Simulation summary

[DFT-PBEsol] alpha-caesium antimony chloride (P321, #150), external pressure of 6 GPa: computed smallest direct gap = 1.777 eV; vs measured: Cs3Sb2Cl9 (orthorhombic beta phase, Pnma) at ambient pressure: optical gap = 2.98 eV (UV-vis diffuse reflectance)
[HSE06@PBE] GaAlO3 (R3m, #160), (11-20)-plane biaxial strain: +1.6%, cell clamped out of plane: computed smallest direct gap = 4.422 eV; vs measured: GaAlO3 (alloy, R-3c): band gap = 6.45 eV (film, XPS energy-loss onset)